RhTe8 [P-1] | r²SCAN+rVV10 | cell volume per atom: 30.5 Å³/atom
B2P [R32] | PBE | cell volume per atom: 10.9 Å³/atom
Ca2MnCo3Si4 [C222] | r2SCAN | cell volume per atom: 15.2 Å³/atom
CaCuTeI [P3m1] | r2SCAN | cell volume per atom: 30.0 Å³/atom
EuGa2 [Cmmm] | r2SCAN | cell volume per atom: 22.3 Å³/atom; vs experiment: EuGa2 (Imma): volume = 22.42 Å³/atom (diffraction)
SmPdTl [P-62m] | PBE | cell volume per atom: 23.5 Å³/atom; vs experiment: volume = 22.42 Å³/atom (diffraction)
Cs2CaMgF6 [Fm-3m] | r2SCAN | cell volume per atom: 16.3 Å³/atom
Cs2SCl6 [Fm-3m], no spin | r2SCAN | cell volume per atom: 30.5 Å³/atom
LiDyTe2 [P2/m] | r²SCAN+rVV10 | cell volume per atom: 30.6 Å³/atom
trigonal K3Na(SeO4)2 | HSE06 | cell volume per atom: 16.3 Å³/atom; vs experiment: volume = 16.29 Å³/atom (diffraction)
TlCoCl3 [Pm-3m] | r²SCAN+rVV10 | cell volume per atom: 22.9 Å³/atom
Gd2TiPt5Se [I4/mmm] | r2SCAN | cell volume per atom: 18.9 Å³/atom